Computed values

alpha-quartz silica, ε_biax = -1.2% in the (0001) plane by Tersoff (force field) -> V/N 13.6 Å^3/atom [experiment: unstrained SiO2 (P3121): volume 12.56 Å³/atom (diffraction)]
monoclinic ordered In₀.₂₅Al₀.₇₅N (space group Cm) by r2SCAN meta-GGA -> V/N 11.6 Å^3/atom
4H-SiC (space group P63mc), -2.4% biaxial strain in the (0001) plane by DFT (PBEsol) -> V/N 9.9 Å^3/atom [experiment: unstrained SiC (24-layer polytype, R3m): volume 10.37 Å³/atom (diffraction)]
zinc-blende gallium arsenide (space group F-43m) by PW91 -> V/N 24.2 Å^3/atom [experiment: volume 22.59 Å³/atom (diffraction)]